Computed values

Ba1 F5 Mo1 [C2/c, monoclinic] was studied in r2SCAN+U, where its magnetic moment equals 0.00 μB per atom.
Within the calculation of magnetocrystalline anisotropy (cubic symmetry alone, to second order), Cs2KCrF6 [Fm-3m] is found to have a K (self-consistent r2SCAN+SOC) of 0.00 MJ/m³ and a self-consistent r2SCAN magnetic anisotropy energy per magnetic atom of 0.000 meV.
Within r²SCAN, Fe1 Ga3 O6 [Cm, monoclinic] is found to have a calculated direct band gap of 1.67 eV. When Ga1.5Fe0.5O3 (alloy, C2/m) is measured, the smallest direct gap is 3.68 eV (film, doped, optical transmission).
F3 Rb1 [R-3m, rhombohedral] was studied in PBE0, where its calculated direct band gap equals 5.43 eV and its theoretical density equals 2.38 g cm⁻³.
Within r²SCAN, CsUVO6 [P21/c] is found to have a theoretical density of 5.42 g cm⁻³, an energy relative to competing phases of -67 meV/atom and a cohesion energy of 6.04 eV atom⁻¹. In the lab, it shows a density of 5.51 g/cm³ (margaritasite).
Within r2SCAN+U+rVV10, F3 V1 [R-3c, rhombohedral] is found to have a transport spin polarization for the optimal current direction of 0.0 %, a maximal altermagnetic spin-splitting energy of 0.00 eV, an average altermagnetic spin splitting of 0.000 eV and an E(lowest non-altermagnetic order) − E(lowest altermagnetic order) of -12.0 meV per magnetic atom.
Eu1 K1 Na1 Nb1 O5 [P4/nmm, tetragonal] was studied in r²SCAN, where its maximum atomic magnetic moment μ_max equals 6.03 Bohr magnetons, its magnetic polarization J equals 0.00 T and its energy advantage of parallel spin alignment over the best alternative arrangement equals -3 meV per magnetic atom.
Al3 Au1 Ca1 [I4mm, tetragonal] was studied in r²SCAN, where its magnetic moment equals 0.00 μB per atom.
Bi3 Mn3 Ni1 [R3m, rhombohedral] was studied in r²SCAN, where its theoretical density equals 9.15 g cm⁻³, its energy relative to competing phases equals 40 meV/atom, its cohesion energy equals 3.10 eV atom⁻¹ and its DOS at EF equals 0.30 per eV per atom.
Cu1 Pt2 Zr1 [Pmmn, orthorhombic] was studied in r²SCAN, where its theoretical density equals 14.39 g cm⁻³, its energy relative to competing phases equals -33 meV/atom, its cohesion energy equals 6.13 eV atom⁻¹ and its DOS at EF equals 0.35 per eV per atom.
Within r²SCAN, Co4 Fe1 Mn1 Ti2 [P4mm, tetragonal] is found to have a ΔEf of -0.32 eV atom⁻¹.
Au1 Li1 S1 [Cmme, orthorhombic] (start: r²SCAN) was studied in GW (G₀W₀@r2SCAN), where its calculated band-gap energy equals 2.47 eV.
Within r²SCAN, As3 Mn3 Ni1 Pd2 [Amm2, orthorhombic] is found to have a bulk modulus B of 117 GPa.
Within r2SCANh, Mg3Cd2O5 [C2/m] is found to have a ΔEf of -2.20 eV atom⁻¹.
Within r2SCAN, from the elastic constants, Re3OsN [P63mc] is found to have a compressional wave speed in the polycrystal of 6.01 km s⁻¹, a polycrystalline shear wave velocity vs of 3.42 km s⁻¹ and a θD from the elastic constants Cij of 487 K.
Within PBE, Ag1 Cd1 Zr2 [Fm-3m, cubic] is found to have a theoretical density of 7.90 g cm⁻³, an energy relative to competing phases of 121 meV/atom, a cohesion energy of 3.92 eV atom⁻¹ and a DOS at EF of 1.60 per eV per atom.